Calculated properties

α-beryllium bromide, +1.5% uniaxial strain parallel to [001] by PET-MAD-S 1.6+D3(BJ) (machine-learned potential) -> mean atomic volume 27 A^3/atom; vs experiment: unstrained BeBr2 (Ibam): volume 26.77 Å³/atom (diffraction)
TiMo₂Si₂C₅ (R3m, #160), +3% uniaxial strain parallel to [1-100] by DFT-PBE -> mean lateral strain ε_lat -0.813 %
Mg₁₄SiBi (Amm2, #38), (001) biaxial strain, ε = +1.5% by DFT-PBE -> DOS within ~0.4 eV of EF 0.434 states/eV per atom, E_strain 2.229 meV/atom, ⟨σ∥⟩ (tension positive) 1.065 GPa
Pb₅Hf₄ZrO₁₅ (Cmm2, #35), (001) biaxial strain, ε = +1% by DFT-PBE -> maximum distance from Zr to its first-shell neighbors 2.222 angstrom, (001) out-of-plane strain -0.939 %